DFT results

gallium aluminum carbide Ga₂Al₂C₃ (R-3m, #166), (11-20)-oriented surface, 8.4 Å thin film; PBE+D3(BJ); calculated minimum direct band gap 1.171 eV
1T-SnSe2 (P-3m1), sheet, 4 layers; HSEsol; calculated minimum direct band gap 1.494 eV [lab value: bulk SnSe2 (P-3m1): smallest direct gap 1.62 eV (optical measurement)]
rhombohedral bismuth triselenide (R-3m, #166); HSE06@PBE; calculated minimum direct band gap 0.753 eV [lab value: band gap 0.27 eV (tetradymite, 298 K)]
lithium metagermanate(110) (Cmc2₁, #36), 14.3 Å thin film; HSE06@PBE; calculated minimum direct band gap 5.256 eV [lab value: bulk Li2GeO3 (Cmc21): optical gap 6.0 eV]